DFT results

TiCrSbO₆ (P4₂nm, tetragonal)
functional: r²SCAN+U
largest atomic moment: 2.43 μB
magnetisation: 0.00 T
lead of parallel spins over the best other order: -3 meV per magnetic atom

manganese orthosilicate (R3̄, rhombohedral)
functional: DFT-r2SCAN
largest atomic moment: 3.96 μB
magnetisation: 0.00 T
lead of parallel spins over the best other order: -114 meV per magnetic atom
measured: Mn2SiO4 (tephroite, Pnma): ordered moment = 4.33 μB (single crystal, for Mn, 20 K, M2 site, antiferromagnetic component, in applied magnetic field, polarized neutron diffraction)

full-Heusler FeCo₂Ge
functional: DFT-r2SCAN
largest atomic moment: 3.12 μB
magnetisation: 1.51 T
lead of parallel spins over the best other order: 179 meV per magnetic atom
measured: saturation moment per atom = 1.525 μB (polycrystal, magnetometry)

Ca₂O₆ (C2/m, monoclinic)
functional: r²SCAN+U+rVV10
largest atomic moment: 0.43 μB
magnetisation: 0.00 T
lead of parallel spins over the best other order: -7 meV per magnetic atom

Co₂Fe₂DyB (Cmm2, orthorhombic)
functional: DFT-r2SCAN
remark: 4f moments left out
largest atomic moment: 2.88 μB
magnetisation: 0.00 T
size of the spin polarisation at Fermi level: 0.00 %
lead of parallel spins over the best other order: -14 meV per magnetic atom
measured: Co2Fe2DyB (P6/mmm): saturation moment per atom = 0.567 μB

WYO₄ (Cmmm, orthorhombic)
functional: r²SCAN+U
largest atomic moment: 0.44 μB
magnetisation: 0.00 T
lead of parallel spins over the best other order: -1 meV per magnetic atom

MnMoV₄ (P4/mmm, tetragonal)
functional: DFT-r2SCAN
largest atomic moment: 2.16 μB
magnetisation: 0.00 T
size of the spin polarisation at Fermi level: 0.00 %

UFeBa₂O₆ (Fm3̄m, cubic)
functional: r²SCAN+U
largest atomic moment: 4.01 μB
magnetisation: 0.48 T
lead of parallel spins over the best other order: 20 meV per magnetic atom